Simulation summary

La2TiZnTa2O2 (P-4m2); PBEsol+U; calculated E_g 0.00 eV
C₆H₈N₂ (P2₁/c), at 1.5 GPa; LDA; calculated E_g 2.18 eV
YNi2TaO6 (R3); CHGNet 0.3.0 (machine-learned potential) (remark: without LO-TO splitting); highest-frequency Γ mode without LO–TO splitting 643 1/cm
Cr2FeGaN (P4/mmm), -1.2% biaxial strain in the (001) plane; LDA; DOS near E_F (about ±0.2 eV) 0.837 states/eV per atom; spin polarization near the Fermi level -9.06 %; largest local magnetic moment (spin contribution) 0.922 Bohr magnetons; magnetocrystalline anisotropy energy (positive for an easy axis) 0.011 meV atom⁻¹; E_MCA/V (easy axis positive) 0.169 MJ/m³; atomic orbital magnetic moment (most magnetic element) 0.061 Bohr magnetons
La₂Pt₃Hg₃ (Amm2), -2.4% biaxial strain in the (001) plane, other dimensions held; PET-OMAD-S (machine-learned potential); elastic strain energy 18.50 meV atom⁻¹; ⟨σ_∥⟩ (tension positive) -6.017 GPa
Rb₂CaBr₂I₂ (I4/mmm); r²SCAN; average volume per atom 42.4 Å³ per atom
Ta₂MoSe₂Te₄ (P3m1); OFR2; DOS near E_F (about ±0.2 eV) 0.702 states/eV per atom
ZrHfSe₄ (P2/m); r2SCAN+D3(BJ); ΔH_f -1.57 eV/atom
B₇NP₆ (I4̄m2); HSE12s; calculated E_g 1.28 eV
chalcopyrite AgAlTe₂; HSE; ΔH_f -0.50 eV/atom
Mg₂Hg₂STe₃ (R3m); SevenNet-l3i5 (machine-learned potential); lowest ω_opt(Γ) (< 0 if imaginary) 19.64 1/cm
Ba₂IrRhBi₂F₂ (P4̄m2); PET-MAD-S 1.6 (machine-learned potential); K_0 54 GPa
PtAl₄Pb (P4/mmm); HSE; DOS near E_F (about ±0.2 eV) 0.209 states/eV per atom
Na₂Ge₄O₉ (Pca2₁); SevenNet-0 (machine-learned potential); K_0 69 GPa
Pd; r²SCAN; average volume per atom 15.1 Å³ per atom; vs experimental value: volume 14.71 Å³/atom (diffraction)
NaCuSe (Cmme); GGA-PBEsol; K_0 24 GPa
MnAuCu (I4mm); GGA-PBEsol; c12 154.0 GPa; c13 126.2 GPa; c33 236.5 GPa; c44 80.30 GPa; largest local magnetic moment (spin contribution) 3.654 Bohr magnetons; E_MCA/V (easy axis positive) -1.514 MJ/m³
Mn₅Co₆Al (Cmmm); SevenNet-l3i5 (machine-learned potential); average volume per atom 11.7 Å³ per atom
Ti2Zn3Al3 (Pmmm); MACE-MPA-0 (machine-learned potential); Hill shear modulus 77.34 GPa; modulus of elasticity (Hill average) 190.6 GPa; polycrystalline Poisson's ratio ν (Hill average) 0.232; polycrystalline longitudinal elastic wave velocity v_l 6.571 km s⁻¹; speed of sound (shear waves, polycrystal) 3.880 km s⁻¹; Debye temperature from elastic constants 518.2 K
CdAl4As2P2S (Pm), +1.5% biaxial strain in the (001) plane, other dimensions held; r²SCAN; calculated minimum direct band gap 2.009 eV
PtSn4-type IrSn₄; GGA-PBEsol; DOS near E_F (about ±0.2 eV) 0.394 states/eV per atom
AlMo₅ (Cmmm), +1.5% biaxial strain in the (010) plane; EAM (force field); average volume per atom 16.3 Å³ per atom
cubic Laves phase Au₂Pb, -1.5% biaxial strain in the (001) plane, other dimensions held; GGA-PBEsol; elastic strain energy 7.388 meV atom⁻¹; ⟨σ_∥⟩ (tension positive) -3.873 GPa
akimotoite (MgSiO3) (R-3), -4.5% uniaxial strain along [1-100]; LDA; calculated E_g 6.31 eV; vs experimental value: unstrained MgSiO3 (enstatite, Pbca): band gap 8.8 eV (300 K, normal-incidence specular reflectance)
In₆PAs₅ (C222), +1% biaxial strain in the (100) plane; SOGGA11; average volume per atom 28.7 Å³ per atom
SnCl₂O₃S₂ (P3₁21); r2SCAN+D3(BJ); ΔH_f -0.88 eV/atom
Pd₅PbP (P4/mmm); WC (remark: doubtful: it includes the strain energy of another functional's geometry); ΔH_f -0.42 eV/atom
C₅H₆N₂S₅ (P1̄); HSE12s; calculated minimum direct band gap 1.922 eV
C₉H₄ClN₃S₂ (P2₁/c); rVV10; K_0 14 GPa
gamma-CuTi-type TiAg; OFR2; average volume per atom 16.8 Å³ per atom; vs experimental value: TiAg (P4/mmm): volume 17.17 Å³/atom (diffraction)
Co₃Pt₂Ni₃ (R3̄m); MACE-MPA-0 (machine-learned potential); c11 312.5 GPa; c12 179.7 GPa; c13 129.5 GPa; c33 340.5 GPa; c44 10.69 GPa
cubic Ti₃Sb, -2.4% biaxial strain in the (001) plane, other dimensions held; r²SCAN (remark: doubtful: two programs disagree under PBEsol); elastic strain energy 21.64 meV atom⁻¹